Within HSE06@PBE, GeSi2O6 [C2, No. 5] is found to have a theoretical band gap Eg of 6.69 eV.
Nb7MoN8 [Pmm2, No. 25] (under biaxial strain of +1.6% in the (010) plane) was studied in DFT-PBE, where its longest N–neighbour distance in the first coordination sphere equals 2.242 Å and its relative change in the (010) interplanar spacing equals -0.905 %.
Sn2Si4C5Ge [Cm] was studied in rev-vdW-DF2, where its theoretical band gap Eg equals 0.00 eV.
Within PET-OMat-S+D3(BJ) (machine-learned potential), Sn3N4 [I-43d, No. 220] (remark: without LO-TO splitting) is found to have a highest Γ-point phonon frequency of 691 cm⁻¹.
Fe3CoB4 [Pm, No. 6] (-1% [001] uniaxial strain) was studied in DFT-r2SCAN, where its net magnetization equals 0.67 μ_B/atom.
Within HSE06@PBE, α-quartz SiO2 (at 20 gigapascals) is found to have a theoretical band gap Eg of 8.53 eV. Experiment gives SiO2 (quartz, P3121) at ambient pressure a band gap of 9.0 eV (approximate).
Cs3Cu8Se6 [C2/m, No. 12] was studied in PET-OMat-S (machine-learned potential), where its mean atomic volume equals 22.9 Å^3/atom. Experiment gives it a volume of 22.98 Å³/atom (diffraction).
MgAg2 [Cmcm, No. 63] was studied in DFT-PBEsol, where its DOS near EF (about ±0.4 eV) equals 0.313 states/eV per atom and its total energy with respect to the Fd-3m structure equals -86.94 meV/atom.
Within DFT-r2SCAN, Na2AgNiF6 [P21/c, No. 14] is found to have a largest on-site spin moment of 1.730 μ_B.
Within HSE06@PBE, B4 MgO (+0.8% [11-20] uniaxial strain) is found to have a theoretical Eg (direct) of 5.022 eV. In experiments on unstrained MgO (Fm-3m), the band gap is 7.6 eV.
rutile SnO2 was studied in PBE0@PBE, where its theoretical band gap Eg equals 3.55 eV. Experiment gives it a band gap of 3.5 eV (n-type electrode).
Within DFT-r2SCAN, Ca2YCr3O8 [P4/mmm] is found to have a net magnetization of 0.00 μ_B/atom.